Cu2MnZrTe4 (#42) by SevenNet-0 (machine-learned potential) -> isotropic shear modulus μ (Hill approximation) 11.01 GPa, polycrystalline Young's modulus (Hill) 30.63 GPa, highest Γ-point phonon frequency of the simulation cell 194.9 cm-1, isotropic Poisson ratio (VRH) 0.391, v_L (polycrystal) 3.364 km/s, polycrystalline transverse sound velocity 1.422 km/s
CaHgF4 (#123), 1/1 superlattice by TASK (remark: doubtful) -> directionally averaged hole effective mass (harmonic mean) 1.079 m_0
CoCuAl2 (#123) by r²SCAN -> mean atomic volume 12.0 A^3/atom
SnHgS2 (#5) by WC (remark: doubtful: the gap is so narrow that the bands may be crossed or inverted) -> calculated band-gap energy 0.04 eV
ordered In0.2Ga0.8P (#44) by GGA-PBEsol -> calculated E_g^dir 1.369 eV
SnGe2SiS8 (#81) by GGA-PBEsol -> bulk modulus B 20 GPa
K5H4I (#71) by r²SCAN -> mean atomic volume 28.6 A^3/atom
Ti2Nb3Fe (R-3m) by PET-OMat-S (machine-learned potential) -> elastic modulus C44 67.77 GPa, highest Γ-point phonon frequency of the simulation cell 343.2 cm-1, isotropic Poisson ratio (VRH) 0.332, v_L (polycrystal) 5.873 km/s, polycrystalline transverse sound velocity 2.944 km/s, Debye temperature Θ_D from the average sound velocity 380.3 K
Bi2Se3 (#11), biaxially strained by -4.5% in the (100) plane by r²SCAN+SOC -> strain energy per atom 24.27 meV atom⁻¹, mean in-plane stress σ_∥ (positive = tensile) -2.562 GPa
ordered MgSe0.5Te0.5 (#160), biaxially strained by -3.6% in the (0001) plane by vdW-DF-cx -> mean atomic volume 29.3 A^3/atom
Sr2TeH2 (I4/mmm) by r²SCAN -> directionally averaged hole effective mass (harmonic mean) 0.641 m_0
NbRu3Al2 (Cmmm) by GGA-PBEsol -> ΔE_f -0.62 eV/atom
LaIr3Pt2 (#191) by TM -> ΔE_f -0.43 eV/atom
LiInS2 (#115) by HSEsol -> mean atomic volume 22.0 A^3/atom [experiment: LiInS2 (Pna21): volume 22.43 Å³/atom (diffraction)]
BaSrPb2O6 (#44) by MACE-MPA-0 (machine-learned potential) (remark: without LO-TO splitting) -> highest Γ-point phonon frequency 606 cm-1
AcLaTl2Se2S2 (#10) by GGA-PBEsol -> calculated band-gap energy 1.71 eV
MgAs2 (#98), at 1 GPa by HSE06 -> calculated E_g^dir 1.528 eV
ordered Zn0.25Hg0.75Se (#215) by Stillinger-Weber (force field) -> ΔE_mix vs. F-43m ZnSe and F-43m HgSe 8.876 meV atom⁻¹
NbAuAl2 (#123) by optB88-vdW -> electronic DOS in a window of about ±0.2 eV centered on the Fermi energy 0.338 states/eV per atom, ⟨v_F⟩ 4.849 10⁵ m/s, isotropic shear modulus μ (Hill approximation) 61.47 GPa, polycrystalline Young's modulus (Hill) 161.1 GPa, elastic modulus C11 208.5 GPa, elastic modulus C12 125.9 GPa
RbY2TlS4 (#187) by BEEF-vdW -> lowest ω_opt(Γ) (< 0 if imaginary) 37.17 cm-1
cubic GaSb by r²SCAN -> isotropic shear modulus μ (Hill approximation) 33.96 GPa, polycrystalline Young's modulus (Hill) 84.06 GPa, elastic modulus C11 86.30 GPa, elastic modulus C12 36.93 GPa, elastic modulus C44 42.06 GPa [experiment: shear modulus 34.2 GPa (isotropic average of measured elastic constants), Young's modulus 85 GPa (polycrystal, 298 K), C11 88.34 GPa (cubic), C12 40.4 GPa (ZnS type, single crystal, adiabatic), C44 43.3 GPa (cubic, 298 K)]
TaGaSeCl4 (#5), uniaxial strain ∥ [100]: -2% by M05-2X -> calculated band-gap energy 4.76 eV
In4P3Te (#221) by r²SCAN -> ΔE_f -0.08 eV/atom
SrAuF5 (#2) by HSE06 -> bulk modulus B 17 GPa